Calculated properties

the calcium zinc oxide CaZn₃O₄ (space group Pmm2) was studied in PBEsol (remark: doubtful: it relaxed to a cell whose proportions differ from the given one's by over 8%), where its mean atomic volume equals 13 Å^3/atom.
w-BN was studied in PBEsol, where its mean atomic volume equals 6 Å^3/atom. In the lab, BN (F-43m) shows a volume of 5.91 Å³/atom (diffraction).
Within MACE-MPA-0 (machine-learned potential), elpasolite Cs₂LiYCl₆ (-1% biaxial strain in the (110) plane) is found to have a strain-induced change in total energy of 0.657 meV/atom and an avg. in-plane stress (+ = tension) of -0.350 GPa.
Within PBEsol, TiNbGe₂Si₂ (space group C2) is found to have a density of states within about 0.2 eV of the Fermi energy of 0.292 states/eV per atom.